{"compound": "FeCo4Ni3B4", "space_group": "Amm2", "system": "Cu_Ni center (next to 4 B, 6 Co, 1 Fe and 4 Ni), 1 out of 9", "method": "SOGGA", "remark": "doubtful", "mean density of states in a window of roughly ±0.4 eV centred on EF [states/eV per atom]": 0.872, "near-EF spin polarization [%]": -16.76, "net magnetic moment of the simulation cell (spin only) [Bohr magnetons]": 10.42, "largest local spin magnetic moment μ_spin [Bohr magnetons]": 1.942}
{"compound": "A15 Cr3Rh", "space_group": "Pm-3n", "system": "Ni_Rh center, 1 out of 8", "method": "r2SCAN", "mean density of states in a window of roughly ±0.4 eV centred on EF [states/eV per atom]": 1.335}
{"compound": "ZrTi2GeO8", "space_group": "Cmm2", "method": "HSE06", "computed maximum bandgap in the neighbourhood of the Fermi energy [eV]": 3.266, "computed energy separation between the highest filled and lowest empty states [eV]": 3.266}
{"compound": "Rb2TeAt6", "space_group": "I4/m", "method": "WC", "computed direct band gap [eV]": 1.255}
{"compound": "Ni2AgIn2", "space_group": "P-3m1", "system": "(10-10) surface, 11.2 Å film", "method": "HSE06", "mean density of states in a window of roughly ±0.2 eV centred on EF [states/eV per atom]": 0.385}
{"compound": "MgGa2Te4", "space_group": "R-3m", "system": "ultrathin sheet, layer count 2", "method": "HSE06+D3", "IP [eV]": 4.91}
{"compound": "K2NaRhF6 (110)", "space_group": "Fm-3m", "system": "11.8 Å thin film", "method": "HISS", "computed direct band gap [eV]": 5.409}
{"compound": "At2Br", "space_group": "C2", "system": "sheet, 4 layers", "method": "HSE06+D3(BJ)", "IP [eV]": 6.54}
{"compound": "MgSc2Ir", "system": "film, in (110) orientation,, around 9 Å in thickness, indices relative to the ordered structure's axes, outermost Ir exchanged for Ru", "method": "HSE06", "remark": "doubtful", "mean density of states in a window of roughly ±0.2 eV centred on EF [states/eV per atom]": 0.706}
{"compound": "Ag2CdSiS4", "space_group": "I-42m", "system": "(100) surface, 8.3 Å film", "method": "PBEsol", "computed energy gap [eV]": 0.46, "experimental value": "bulk Ag2CdSiS4 (Pmn21): band gap = 2.56 eV (powder, diffuse reflectance)"}
{"compound": "monoclinic AlNbO4", "space_group": "C2/m", "system": "Cd substituting for Nb, 1 in 6", "method": "r2SCAN", "computed maximum bandgap in the neighbourhood of the Fermi energy [eV]": 2.559, "computed energy separation between the highest filled and lowest empty states [eV]": 0.024}
{"compound": "NbMo", "system": "film, in (110) orientation,, thickness of about 9 Å, with substitution of the outermost Nb by Ta", "method": "PBEsol", "average nearest-neighbour interatomic distance [Å]": 2.667, "height difference Δz between the highest and lowest atoms [Å]": 6.756, "distance from a substituent to the closest unsubstituted atom of the slab [Å]": 2.731}
{"compound": "Y5Ge3", "space_group": "Fmmm", "system": "neutral H interstitial, 32-atom cell, Y-rich", "method": "PET-MAD-S 1.6 (machine-learned potential)", "formation enthalpy [eV]": -1.38}
{"compound": "CsK2NaAu2As2", "space_group": "Pm", "method": "AM05", "remark": "doubtful: it includes the strain energy of another functional's geometry", "ΔEf [eV/atom]": -0.47}
{"compound": "Cd2OS", "space_group": "Pnma", "system": "neutral V_S center, periodic cell with 32 atoms", "method": "r2SCAN", "mean outward displacement of first-shell atoms from the defect site [Å]": -0.087, "maximum atomic displacement in the host lattice [Å]": 0.508}
{"compound": "Ti7Mn2 (001)", "space_group": "C2/m", "system": "17.9 Å thin film", "method": "PBEsol", "surface energy per unit area [J m-2]": 1.93}
{"compound": "NbTe4", "space_group": "C2/c", "system": "Cu substituting for Nb, 1 in 6", "method": "HSE06", "remark": "doubtful: it includes the strain energy of another functional's geometry", "ΔE_sub [eV]": 2.72}
{"compound": "NbIrNi4", "space_group": "F-43m", "system": "neutral Ir_Nb center, 24-atom host supercell, chemical potentials taken from the elemental phases", "method": "rVV10", "remark": "doubtful: it includes the strain energy of another functional's geometry", "formation enthalpy [eV]": 2.14}
{"compound": "Li2Mg2BiAs", "space_group": "P-4m2", "system": "Cd_Mg center, 1 out of 8", "method": "RS-DDH", "computed maximum bandgap in the neighbourhood of the Fermi energy [eV]": 0.872, "computed energy separation between the highest filled and lowest empty states [eV]": 0.872}
{"compound": "Ca2AgGa6Sn", "space_group": "P-4m2", "system": "neutral Ag_Ca center, periodic cell with 30 atoms", "method": "PBEsol", "mean outward displacement of first-shell atoms from the defect site [Å]": -0.004, "maximum atomic displacement in the host lattice [Å]": 0.135}
{"compound": "InGaP2 (110)", "space_group": "Pmc21", "system": "10.3 Å thin film", "method": "r2SCAN", "surface energy per unit area [J m-2]": 0.67}
{"compound": "LiHg2GaTe4", "space_group": "I-42m", "method": "PBEsol+D3(BJ)", "GH [GPa]": 12.84, "E_VRH [GPa]": 34.87, "single-crystal elastic constant C11 [GPa]": 49.94, "single-crystal elastic constant C12 [GPa]": 33.33, "single-crystal elastic constant C13 [GPa]": 37.45, "single-crystal elastic constant C33 [GPa]": 54.05}
{"compound": "PtS2", "system": "Fe substituting for Pt in a sheet, 25% Fe", "method": "LAK", "net magnetic moment of the simulation cell (spin only) [Bohr magnetons]": 2, "largest local spin magnetic moment μ_spin [Bohr magnetons]": 2.344}
{"compound": "MgIrP", "space_group": "P21/c", "method": "r2SCAN+SOC", "mean density of states in a window of roughly ±0.4 eV centred on EF [states/eV per atom]": 0.196}